Simulation summary

We ran PBEsol on tetragonal SrSnO3 [I4/mcm] (at a pressure of 3 GPa) and found that its volume is 13 A^3/atom. In the lab, SrSnO3 (Pnma) at ambient pressure shows a volume of 13.13 Å³/atom (diffraction).
When GdHgGa [P63/mmc] is calculated with PBEsol, the N(E) within ~0.2 eV of EF is 0.598 states/eV per atom, the spin polarisation near the Fermi level is -20.27 % and the maximum spin magnetic moment on a single atom is 6.893 μ_B.
We ran r2SCAN on Ca2Au2Ga3Al [Cm] (at 2 GPa) and found that its a is 10.24 Å, its cell length b is 4.440 Å, its c-axis lattice parameter is 6.734 Å, its volumetric mass density is 7.707 g/cm^3, its mean nearest-neighbor separation is 2.709 Å and its shortest center-to-vertex distance in the Au coordination polyhedron is 2.625 Å.
When Heusler FeCo2Ge is calculated with mBEEF, the volume is 11 A^3/atom.
When PbBiSbB2O7 [R3] (constrained to the BaBiSbB2O7 lattice) is calculated with SCAN, the electron effective mass m* is 0.62 m0.
When YScFe2CGe2 [Cm] is calculated with r2SCAN, the computed band gap is 0.0 eV.
We ran r2SCAN on Y4CuAg2In [R-3m] and found that its N(E) within ~0.2 eV of EF is 0.678 states/eV per atom.
When Sr2HfPbO6 [R3] is calculated with SevenNet-0 (machine-learned potential), the E_f is -2.6 eV atom⁻¹.